Calculated properties

orthorhombic HfKLaO6Ti [Pmm2], -1.2% biaxial strain in the (100) plane by PBEsol → a-axis lattice constant 4.015 angstrom, cell length b 15.74 angstrom, c-axis lattice parameter 3.984 angstrom, density ρ 6.598 g/cc, mean nearest-neighbour distance 2.093 angstrom, shortest center-to-vertex distance in the O coordination polyhedron 1.858 angstrom
orthorhombic Ba2NiP3Sr [Cmce] by PBE → a-axis lattice constant 19.02 angstrom, cell length b 6.502 angstrom, c-axis lattice parameter 12.72 angstrom
rock salt titanium(III) nitride [Fm-3m] by PBEsol → a-axis lattice constant 4.210 angstrom, density ρ 5.506 g/cc, mean nearest-neighbour distance 2.105 angstrom; vs experimental value: a = 4.24 Å (rock salt, 300 K), density = 5.4 g/cm³ (face-centred cubic, 298 K)
hexagonal indium(II) telluride [P63/mmc], -2.4% biaxial strain in the (0001) plane by PBE+D3(BJ) → a-axis lattice constant 4.206 angstrom, c-axis lattice parameter 17.78 angstrom, density ρ 5.910 g/cc, mean nearest-neighbour distance 2.807 angstrom, shortest center-to-vertex distance in the In coordination polyhedron 2.778 angstrom, maximum first-shell In–neighbour separation r_max 2.836 angstrom; vs experimental value: unstrained InTe (I4/mcm): density = 6.29 g/cm³ (298 K)